formula & symmetry & system & functional & remark & result & observed \\
\hline
Cu & - & (0001) film, about 13 Å thick, with Pd for the outermost Cu & DFT (LDA) & - & DOS near EF (about ±0.2 eV) 0.405 states/eV per atom & - \\
NiAs-type CrSb (11-20) & - & 3.9 Å film & DFT-PBEsol & - & DOS near EF (about ±0.2 eV) 0.451 states/eV per atom; spin polarization ratio near the Fermi energy 72.98 %; max. atomic spin moment ms 3.133 μ_B & - \\
orthorhombic CuVSSe & Pmm2, no. 25 & Cd replacing vanadium (Cd_V), 12.5% Cd & PW91 & - & DOS near EF (about ±0.4 eV) 0.386 states/eV per atom; spin polarization ratio near the Fermi energy 98.54 %; net spin magnetisation per cell 13 μ_B; max. atomic spin moment ms 1.990 μ_B & - \\
monoclinic ordered Si0.75Ge0.25O2 & C2, no. 5 & - & revPBE & doubtful: it includes the strain energy of another functional's geometry & formation energy -2.14 eV/atom & - \\
cubic osmium oxide (OsO3) & Pm-3m, no. 221 & Cl replacing O (Cl_O), 1 in 24 & SevenNet-0 (machine-learned potential) & - & ΔE_sub 0.07 eV & - \\
BiSbTe3 & - & neutral Te vacancy (V_Te) (next to 2 Bi and 1 Sb) in a sheet, 20-atom cell & DFT-PBEsol & doubtful & E_vac − E_VBM 4.76 eV & - \\
tetragonal ordered PbZr0.5Ti0.5O3 & P4mm, no. 99 & N replacing O (N_O) (next to 1 Ti), 4.17% N & DFT-PBEsol & doubtful: the moment doesn't fit the electron count, so bands are partly filled on this k-mesh & net spin magnetisation per cell 0.854 μ_B; max. atomic spin moment ms 0.348 μ_B & - \\
monoclinic intermetallic Ag5CuSn2 & Pm, no. 6 & Au replacing Ag (Au_Ag) (site 2 of 5), under +0.8% of biaxial strain in the (001) plane (on the ordered crystal's own axes), 5% Au & DFT-PBEsol & - & DOS near EF (about ±0.4 eV) 0.262 states/eV per atom & - \\
TiSiC2 & P63mc & (11-20) surface, 6.4 Å film & DFT-PBE & - & average distance from each atom to its closest neighbor 1.877 Å; distance between the top and bottom atomic planes of the slab 4.964 Å; minimum interatomic distance 1.795 Å & - \\
BiSb3SeTe5 & Cm & neutral Te interstitial, 30-atom cell & HSEsol & - & calculated widest gap in the density of states around EF 0.391 eV & - \\
Na6MnCl8 & Fm-3m & neutral Na vacancy, 30-atom cell & DFT-PBEsol & - & net spin magnetisation per cell 9 μ_B; max. atomic spin moment ms 3.861 μ_B & - \\
CaC2-II & - & N replacing C (N_C), 1 in 16 & RPBE & doubtful: it includes the strain energy of another functional's geometry & ΔE_sub -0.84 eV & - \\
trigonal ordered In0.75Ga0.25Se0.75S0.25 & P3m1, no. 156 & Sb replacing Se (Sb_Se) (site 2 of 3), 1 in 12 & MACE-MPA-0+D3(BJ) (machine-learned potential) & - & ΔE_sub 1.47 eV & - \\
rhombohedral ordered AlAs0.5Sb0.5 (11-20) & R3m, no. 160 & 6.3 Å film & SCAN & doubtful: it includes the strain energy of another functional's geometry & surface formation energy 0.75 J/m² & - \\
zinc-blende CdTe & F-43m & (110) surface, 7.0 Å film & HSE06@PBE & - & E_vac − E_VBM 5.72 eV & ionisation energy = 5.8 eV ((110) face) \\
rhombohedral ordered Cd0.4Hg0.4Zn0.2Te (11-20) & R3m, no. 160 & 6.9 Å film & PET-OMAD-S (machine-learned potential) & - & surface formation energy 0.23 J/m² & - \\
BeAgGaS3 & P-1 & (100) surface, 4.9 Å film & DFT (LDA) & - & surface formation energy 0.72 J/m² & - \\
rock-salt PbS (001) & - & 8.9 Å film & PET-OMat-S (machine-learned potential) & - & surface formation energy 0.24 J/m² & - \\
monoclinic AgPS3 & C2/m, no. 12 & - & PET-MAD-S 1.6 (machine-learned potential) & - & volume per atom 22.1 Å³/atom & volume = 21.13 Å³/atom (diffraction) \\
YAlGe & Cmcm & - & DFT-PBEsol & - & DOS near EF (about ±0.2 eV) 0.263 states/eV per atom & - \\
1T-Sc2CCl2 & P-3m1, no. 164 & 2D slab, 2 layers & DFT-r2SCAN & - & electron affinity (EA) 4.98 eV & - \\
B2 ScRu & Pm-3m & (110) surface, 11.3 Å film & MACE-MPA-0 (machine-learned potential) & - & surface formation energy 1.81 J/m² & - \\
trigonal gallium aluminum arsenide (Ga2AlAs3) & P3m1, no. 156 & (11-20)-oriented surface, 4.1 Å film & SCAN & - & E_vac − E_VBM 5.60 eV & - \\
delta-Pd2Al3 & P-3m1 & (0001) surface, 20.9 Å film & DFT (LDA) & - & DOS near EF (about ±0.2 eV) 0.236 states/eV per atom & - \\
indium iodide (InI) & - & film, in (010) orientation,, about 12 Å thick, with Na for the outermost In & HSE06@PBE & - & electron affinity (EA) 2.52 eV & - \\
monoclinic ordered W0.5Mo0.5S2 & C2/m, no. 12 & 2D slab, 1 layer & HSE06@PBE & - & E_vac − E_VBM 5.96 eV & - \\
cubic antiperovskite Ba3NBi & - & - & DFT-PBEsol & - & volume per atom 32.7 Å³/atom & - \\
NbWTeS3 & - & 2D slab & DFT-PBEsol & doubtful & DOS near EF (about ±0.4 eV) 0.508 states/eV per atom & - \\
Ga3AlN3P & Cm & (010) surface, 5.0 Å film & DFT-r2SCAN & - & electron affinity (EA) 3.82 eV & - \\
cubic intermetallic Fe3Ag & Pm-3m, no. 221 & neutral Ag vacancy (V_Ag), 32-atom cell & DFT-PBEsol & - & avg. 1NN radial relaxation around the defect (+ outward, − inward) -0.086 Å; largest host-atom relaxation distance 0.086 Å & - \\
orthorhombic Al2Ga2Sb3Bi & Pmm2, no. 25 & - & PBE+D3(BJ) & - & maximum zone-centre vibrational frequency of the computational cell 328.7 cm-1 & - \\
tetragonal Hf3C2N (001) & I4/mmm, no. 139 & 6.9 Å film & DFT-PBEsol & - & work function 3.43 eV & - \\